First-principles data

According to r²SCAN, Au3NbSeS2Te (Cm) has a volume of 27 Å^3/atom.
According to HSE06, AlAuPt2 (P4/mmm, tetragonal) has a volume of 15 Å^3/atom.
At the r²SCAN level, NaSr2NSe (P4/mmm) shows a volume of 24 Å^3/atom.
At the SevenNet-l3i5 (machine-learned potential) level, SnMnLi2Se4 (I-4, tetragonal) shows a volume of 26 Å^3/atom.
According to HSE06, AlB2-type tungsten diboride has a volume of 9 Å^3/atom. Measurements on it find a volume of 8.03 Å³/atom (diffraction).
According to PET-MAD-S 1.6 (machine-learned potential), SnZrBa2O6 (I4/m, tetragonal) has a volume of 14 Å^3/atom.
According to PET-OMAD-S+D3(BJ) (machine-learned potential), RhRbCs2Cl6 (Fm-3m, cubic) has a volume of 29 Å^3/atom.
According to GFN1-xTB (tight binding), Ga4PN3 (R3m, rhombohedral) has a volume of 16 Å^3/atom.